With WC, we obtain for FePd3 (space group R-3m, rhombohedral) a density of states within about 0.2 eV of the Fermi energy of 0.968 states/eV per atom, an average Fermi velocity of 3.696 10⁵ m/s, a spin polarization near E_F of -24.29 % and a highest spin moment of any atom of 2.976 μB. Measurements on FePd3 (phase not stated) find an ordered moment of 3 μB (for Fe). Calculations on PbGe9 (space group Imm2) (-4.5% uniaxial strain along [100], other dimensions held) with GFN1-xTB (tight binding) yield a density of states within about 0.2 eV of the Fermi energy of 0.081 states/eV per atom, a strain energy E_s of 17.88 meV/atom and an applied uniaxial stress (σ > 0 for tension) of -5.082 GPa. Calculations on ordered Ta0.5Nb0.5Ir (space group P4/mmm, tetragonal) with optB88-vdW yield a density of states within about 0.2 eV of the Fermi energy of 0.793 states/eV per atom. With PBEsol, we obtain for HgZnAu2Ca3Sr3 (space group Amm2, orthorhombic) (biaxially strained by -1.2% in the (001) plane) (remark: doubtful) a density of states within about 0.2 eV of the Fermi energy of 0.575 states/eV per atom. Calculations on wüstite (FeO) (+2.4% biaxial (111) strain at constant perpendicular cell length) with r2SCAN yield a density of states within about 0.2 eV of the Fermi energy of 0.662 states/eV per atom, an average Fermi velocity of 2.971 10⁵ m/s, a spin polarization near E_F of -99.42 %, a highest spin moment of any atom of 3.687 μB, a strain energy E_s of 14.61 meV/atom and a mean biaxial stress (tension positive) of 9.811 GPa. When FeO (Fm-3m) is measured, the ordered moment is 4.03 μB (for Fe, for the composition Fe₀.₉₉O, at 8 K, by neutron diffraction, on a powder). Calculations on Cu2NiPt (space group C2/m, monoclinic) with LAK yield a density of states within about 0.2 eV of the Fermi energy of 0.534 states/eV per atom and an average Fermi velocity of 5.185 10⁵ m/s. With r2SCAN, we obtain for ZrTi3Si4 (space group Pm) (at 8 GPa) a density of states within about 0.2 eV of the Fermi energy of 0.262 states/eV per atom. Calculations on HfMgSb2 (space group R-3m, rhombohedral) (keeping the MgHfBi2 lattice) with LDA yield a density of states within about 0.2 eV of the Fermi energy of 0.338 states/eV per atom and an average Fermi velocity of 5.607 10⁵ m/s. Calculations on Ru5Ni (space group P-6m2) with PBEsol yield a density of states within about 0.2 eV of the Fermi energy of 0.954 states/eV per atom. With PBE+D2, we obtain for Ti4C3N (space group Pm-3m) (+3% uniaxial strain along [001]) a density of states within about 0.2 eV of the Fermi energy of 0.228 states/eV per atom, a strain energy E_s of 12.07 meV/atom and an applied uniaxial stress (σ > 0 for tension) of 12.59 GPa. Calculations on Ni5Lu (space group P6/mmm, hexagonal) with PBE yield a density of states within about 0.2 eV of the Fermi energy of 1.092 states/eV per atom, a spin polarization near E_F of -12.10 % and a highest spin moment of any atom of 0.280 μB. With rSCAN, we obtain for In2RhLi (space group Fm-3m, cubic) a density of states within about 0.2 eV of the Fermi energy of 0.351 states/eV per atom and an average Fermi velocity of 9.524 10⁵ m/s. With LDA, we obtain for LiAg3 (space group I4/mmm) a density of states within about 0.2 eV of the Fermi energy of 0.293 states/eV per atom and an average Fermi velocity of 10.67 10⁵ m/s. Calculations on ReCl6 (space group R-3, rhombohedral) (-2% [0001] uniaxial strain) with LDA yield a density of states within about 0.2 eV of the Fermi energy of 0.730 states/eV per atom and a highest spin moment of any atom of 0.000 μB. With PBE, we obtain for Sn2AuCu3Ag2 (space group Pm, monoclinic) (biaxially strained by +1% in the (001) plane) a density of states within about 0.2 eV of the Fermi energy of 0.292 states/eV per atom, a strain energy E_s of 1.596 meV/atom and a mean biaxial stress (tension positive) of 1.406 GPa. With LDA, we obtain for a 2D form of SnTiS2Se2 a density of states within about 0.2 eV of the Fermi energy of 0.205 states/eV per atom. Calculations on Nb2VCN2 (space group P-6m2, hexagonal) with SCAN yield a density of states within about 0.2 eV of the Fermi energy of 0.400 states/eV per atom. With PBEsol, we obtain for LiLaAg2 (space group P4/mmm) a density of states within about 0.2 eV of the Fermi energy of 0.638 states/eV per atom, an average Fermi velocity of 5.248 10⁵ m/s, a modulus of rigidity (Hill average) of 18.04 GPa, a polycrystalline Young's modulus (Hill) of 48.10 GPa, a stiffness matrix element C11 of 88.21 GPa and a stiffness matrix element C12 of 20.34 GPa. With PBE, we obtain for ordered VSe0.5S0.5 (space group Pmmn, orthorhombic) (biaxially strained by -0.8% in the (010) plane) a density of states within about 0.2 eV of the Fermi energy of 0.843 states/eV per atom. Calculations on TiNbAlC (space group P-3m1) (+1.2% uniaxial strain along [0001]) with SCAN yield a density of states within about 0.2 eV of the Fermi energy of 0.285 states/eV per atom. Calculations on Al4N3P (space group P3m1) with PBE yield a density of states within about 0.2 eV of the Fermi energy of 0.057 states/eV per atom. Calculations on Ti2TaHfSi4 (space group Pmm2, orthorhombic) (external pressure of 6 GPa) with PBE yield a density of states within about 0.2 eV of the Fermi energy of 0.566 states/eV per atom. Calculations on In2NAs (space group P3m1, trigonal) with PBEsol yield a density of states within about 0.2 eV of the Fermi energy of 0.199 states/eV per atom and an average Fermi velocity of 3.556 10⁵ m/s. Calculations on CuAu-type BiLi with vdW-DF yield a density of states within about 0.2 eV of the Fermi energy of 0.364 states/eV per atom, an average Fermi velocity of 11.87 10⁵ m/s, a modulus of rigidity (Hill average) of 9.94 GPa, a polycrystalline Young's modulus (Hill) of 26.92 GPa, a stiffness matrix element C11 of 66.98 GPa and a stiffness matrix element C12 of 18.44 GPa. Calculations on Cu3CdO4 (space group Pm-3m, cubic) with PBEsol (remark: doubtful) yield a density of states within about 0.2 eV of the Fermi energy of 0.704 states/eV per atom. Calculations on Al2NAs (space group R3m) (on the lattice of Al2NP) with PBE yield a density of states within about 0.2 eV of the Fermi energy of 0.163 states/eV per atom and an average Fermi velocity of 4.642 10⁵ m/s. Calculations on WC-type NbN (space group P-6m2, hexagonal) (+3% [1-100] uniaxial strain, lateral dimensions fixed) with PBEsol yield a density of states within about 0.2 eV of the Fermi energy of 0.121 states/eV per atom, a strain energy E_s of 16.84 meV/atom and an applied uniaxial stress (σ > 0 for tension) of 16.78 GPa. With PBE, we obtain for Mo3W2Nb (space group Cmm2, orthorhombic) (biaxially strained by -1.5% in the (010) plane) a density of states within about 0.2 eV of the Fermi energy of 0.491 states/eV per atom, a strain energy E_s of 11.19 meV/atom and a mean biaxial stress (tension positive) of -7.291 GPa. Calculations on TaNb3C4 (space group Imm2) with r2SCAN yield a density of states within about 0.2 eV of the Fermi energy of 0.791 states/eV per atom. With LDA, we obtain for Zn4CI4 (space group I4/mmm, tetragonal) a density of states within about 0.2 eV of the Fermi energy of 0.301 states/eV per atom. Calculations on PtSi (space group Fm-3m, cubic) (external pressure of 12 GPa) with r2SCAN yield a density of states within about 0.2 eV of the Fermi energy of 0.368 states/eV per atom, an average Fermi velocity of 10.65 10⁵ m/s and a H − H(Pnma) of 437.0 meV/atom. With LDA, we obtain for C49 TiSi2 (space group Cmcm, orthorhombic) a density of states within about 0.2 eV of the Fermi energy of 0.267 states/eV per atom.